Simulation summary

compound; symmetry; case; functional; remark; calculated VBM–CBM gap [eV]; measured
orthorhombic YBi₃O₄Se₂; Amm2; biaxially strained by +1% in the (001) plane; hybrid DFT (HSE06); -; 2.01; -
triclinic Ta₃NbN₄O₄; P1; -; hybrid DFT (HSE06); -; 3.02; -
rhombohedral Ti₂V₃Ni; R3̄m; -; WC; -; 0.00; -
Sc2NS; R-3m; -; r²SCAN-L; -; 0.00; -
monoclinic Hg₂As₃Br; C2/c; -; TASK; -; 1.64; -
TlZnRhI6; P312; -; hybrid DFT (HSE06); -; 2.00; -
orthorhombic P; Amm2; biaxially strained by +2% in the (001) plane; r²SCAN+D4; -; 1.17; unstrained P (black phosphorus, Cmce): band gap = 0.3 eV (bulk)
monoclinic PbZrO₃; P2₁/m; -; DD-RSH-CAM; -; 4.42; -
trigonal InGa₃P₃As; P3m1; -; hybrid DFT (HSE06); -; 1.46; -
tetragonal Mg₄ZnO₅; I4/m; biaxially strained by +1.5% in the (100) plane; DFT (r2SCAN); -; 3.98; -
ZnGeO3; Amm2; +1% uniaxial strain along [010]; hybrid DFT (HSE06); -; 3.30; -
MgHg2Se2Te; Imm2; -; SCAN0; -; 1.57; -
tetragonal MgTlAs; P4/nmm; -; DFT (LDA); doubtful: the gap is so narrow that the bands may be crossed or inverted; 0.10; -
triclinic AgZnAlTe₃; P1; -; optB88-vdW+U; -; 0.60; -
YZrNi4Ga2; P-6m2; -; AM05; -; 0.00; -
tetragonal YCo₂Ge₂; I4/mmm; -; PBEsol+DMFT; -; 0.00; -
Cs2AuF; Cmcm; -; hybrid DFT (HSE06); -; 0.66; -
rhombohedral K₃ScCl₆; R3̄; uniaxial [0001] strain of +0.8%; hybrid DFT (HSE06); -; 5.84; -
orthorhombic BeCd₂O₃; Imm2; using the BeZn₂O₃ cell parameters; vdW-DF3-opt2; -; 0.67; -
rhombohedral MgZn₃S₂Te₂; R3m; using the CdZn₃S₂Te₂ cell parameters; r²SCAN+SOC; -; 0.67; -
rhombohedral Cd₅SeTe₄; R3m; biaxially strained by -2% in the (0001) plane; r²SCAN0; -; 2.08; unstrained Cd5SeTe4 (alloy, F-43m): band gap = 1.43 eV (photoluminescence)
Ba3CaO4; Pm-3m; -; hybrid DFT (HSE06); -; 3.28; -
tetragonal KLiCdS₂; I4̄m2; -; B1WC; -; 2.89; -
monoclinic Pb₂CdS₂Se; Cm; -; hybrid DFT (HSE06); -; 1.37; -
orthorhombic Cs₂KRbAu₄Se₄; Imm2; +2% axial strain along [100] at fixed cross-section; hybrid DFT (HSE06); -; 2.61; -
In2Al3P5; I-4m2; -; WC; -; 1.45; -
monoclinic MgCu₂SiSeTe₃; Cm; using the MgCu₂SiSTe₃ cell parameters; hybrid DFT (HSE06); -; 1.72; -
cubic HfOsCoGa; F4̄3m; -; DFT (LDA); -; 0.00; -
Zn4N2BrI; R-3m; -; BEEF-vdW; -; 0.00; -
rhombohedral Pb₄CdSe₂Te₃; R3m; -; r²SCAN0; -; 1.56; -
tetragonal BeSiN₂; I4̄2d; -; hybrid DFT (HSE06); -; 6.26; -
tetragonal KHBr₂; I4/mcm; -; hybrid DFT (HSE06); -; 5.71; -